[r²SCAN+rVV10] cubic Na3AsS3 (trisodium trithioarsenite) [Pm-3m]: volume = 21.9 Å³ per atom [experiment: Na3AsS3 (P213): volume = 22.45 Å³/atom (diffraction)]
[DFT-PBE] delafossite silver chromium dioxide [R-3m]: density = 6.57 g/cm³, energy above competing phases = 91 meV/atom, cohesive energy = 4.56 eV/atom [experiment: density = 6850 kg/m³]
[r²SCAN+rVV10] hexagonal Cs2KZn3As3 (cesium potassium zinc arsenide) [P63/mmc]: formation energy = -0.58 eV per atom
[DFT-r2SCAN] IrGe [C2/m]: net magnetic moment = 0.00 μB per atom
[r²SCAN+U] monoclinic MnPdF4 (manganese palladium fluoride) [P2]: volume = 13.3 Å³ per atom
[G0W0@r²SCAN, before the exciton] monoclinic NaVMoO6 (sodium vanadium molybdenum oxide) [Cm]: calculated band gap by G0W0, before the exciton = 4.78 eV
[DFT-r2SCAN] orthorhombic NaBiCu2O4 (sodium bismuth copper oxide) [Fmm2]: spin polarisation of a current along its best direction = 0.0 %, largest altermagnetic splitting = 0.00 eV, mean altermagnetic splitting = 0.000 eV, lead of the best altermagnetic order over the best other = -3.3 meV per magnetic atom
[r²SCAN+D4] orthorhombic Br2CNP [Pnma]: volume = 25.0 Å³ per atom
[DFT-r2SCAN] triclinic Cl3Cr7Se9 [P1]: largest atomic moment = 3.04 μB, magnetisation = 0.60 T, lead of parallel spins over the best other order = 12.3 meV per magnetic atom
[DFT (LDA)] orthorhombic La2GaGe2 (lanthanum gallium germanide) [Cmcm]: density = 6.98 g/cm³, states at Fermi level = 0.84 per eV per atom
[r²SCAN+rVV10] Zn3CrS4 [I222]: calculated least direct gap = 0.44 eV
[DFT-r2SCAN] trigonal SrZn2N2 (strontium zinc nitride) [P-3m1]: net magnetic moment = 0.00 μB per atom
[r²SCAN+rVV10] Li2Ge(CN2)2 [P-3m1]: bulk modulus = 67 GPa
[r²SCANh] triclinic Mg3ZnBeSe5 (magnesium zinc beryllium selenide) [P1]: net magnetic moment = 0.00 μB per atom
[DFT-HSE06] orthorhombic Cs2PbO3 (cesium lead oxide) [Cmcm]: calculated least direct gap = 2.98 eV
[DFT-r2SCAN] tetragonal Al2F5NaO [P4/mmm]: density = 3.23 g/cm³, energy above competing phases = 94 meV/atom, cohesive energy = 5.22 eV/atom
[DFT-PBE] hexagonal Pr3Co11B4 (praseodymium cobalt boride) [P6/mmm]: formation energy = -0.25 eV per atom
[DFT-r2SCAN] tetragonal Cl2F4FePb2 [I4/mmm]: largest atomic moment = 3.43 μB, magnetisation = 0.00 T, size of the spin polarisation at Fermi level = 0.0 %, lead of parallel spins over the best other order = -34.7 meV per magnetic atom
[PBE against the same mixture] ScPt2Al [Fm-3m], compare: mixture: energy in PBE above the mixture of its competing phases = 61 meV per atom
[DFT-HSE06] tetragonal ordered Hf0.5Ti0.5O2 [P-4m2]: calculated least direct gap = 4.03 eV, density = 7.73 g/cm³, energy above competing phases = 165 meV/atom [experiment: Hf0.5Ti0.5O2 (Pbcn): density = 7.21 g/cm³]
[DFT-PBE] orthorhombic BNa2O3Rb [Pmmn]: formation energy = -1.95 eV per atom
[DFT-r2SCAN] brownmillerite-type In2O5Sr2: formation energy = -2.36 eV per atom
[DFT-r2SCAN] Cr2F5 [P-1]: volume = 13.9 Å³ per atom [experiment: Cr2F5 (C2/c): volume = 12.87 Å³/atom (diffraction)]
[DFT-r2SCAN] hexagonal GeSe6Ta3 [P63/mcm]: calculated band gap = 0.00 eV
[DFT-r2SCAN] orthorhombic Sc2NiPdP2 (scandium nickel palladium phosphide) [Pmn21]: volume = 14.8 Å³ per atom
[r²SCANh] tetragonal BiCl2LaO2 [P4mm]: net magnetic moment = 0.00 μB per atom
[DFT-r2SCAN] Y2PtC [R-3m]: volume = 19.6 Å³ per atom
[DFT-PBE] hexagonal CSeTi2 [P63/mmc]: formation energy = -1.08 eV per atom
[PBEsol+U+V (U and V by linear response)] FeO [C2/c], element: Fe: band gap by PBEsol+U+V = 2.30 eV
[r²SCAN+U] monoclinic CrH2MnO4 [Pc]: volume = 8.1 Å³ per atom
[r²SCAN+rVV10] Han purple (BaCuSi2O6) [I4/mmm]: bulk modulus = 90 GPa
[r²SCAN+rVV10] K2CoS2 [Ibam]: density = 2.67 g/cm³, energy above competing phases = -35 meV/atom, cohesive energy = 3.65 eV/atom